DFT results

With DFT-PBEsol, we obtain for inverse perovskite barium lithium fluoride (+1.5% shear strain between [110] and [001]) a total (electronic + ionic) dielectric constant of 15.1. In the lab, unstrained LiBaF3 (cubic, Pm-3m) shows a static permittivity of 11.71. Calculations on Bi2FeO6Sc (R3) with LDA+U (remark: not the ground state) yield a total magnetic moment per atom of 0.50 μB/atom. With PW91, we obtain for a 2D sheet of ordered Hf0.5Ti0.5SSe an ionization potential (IP) of 5.64 eV. Calculations on double perovskite AgCl6Rb2Sb (-1.2% biaxial strain in the (111) plane) with DFT-PBEsol yield a hole conductivity effective mass (directional harmonic mean) of 0.343 m_0, a ΔE vs. the undeformed cell of 1.042 meV/atom and an average in-plane stress (tensile positive) of -0.398 GPa. Calculations on O6PbSrTiZr (F-43m) (+3.6% biaxial strain in the (001) plane) with DFT-PBE yield a ΔE vs. the undeformed cell of 31.66 meV/atom and an average in-plane stress (tensile positive) of 9.870 GPa. Calculations on S2SeZn3 (P3m1) with DFT (LDA) yield a formation energy from the elements of -0.77 eV/atom. Calculations on ordered In0.75Ga0.25P0.25Sb0.5As0.25 (Pmm2) (-3% uniaxial strain along [001], other dimensions held) with PET-OMat-S (machine-learned potential) (remark: without LO-TO splitting) yield a highest optical phonon frequency at Γ of 296 cm^-1. With DFT (LDA), we obtain for ordered PbZr0.5Ti0.5O3 (P4mm) a lowest ω_opt(Γ) (< 0 if imaginary) of -30.40 cm^-1, a mean high-frequency relative permittivity of 6.831 and a n∞ (orientational average) of 2.614. In experiments on PbZr0.5Ti0.5O3 (alloy, P4mm), the refractive index is 2.54 (film, ellipsometry at 633 nm). In experiments on PbZr0.5Ti0.5O3 (perovskite, P4mm), the electronic permittivity is 5.64 (film, spectroscopic ellipsometry).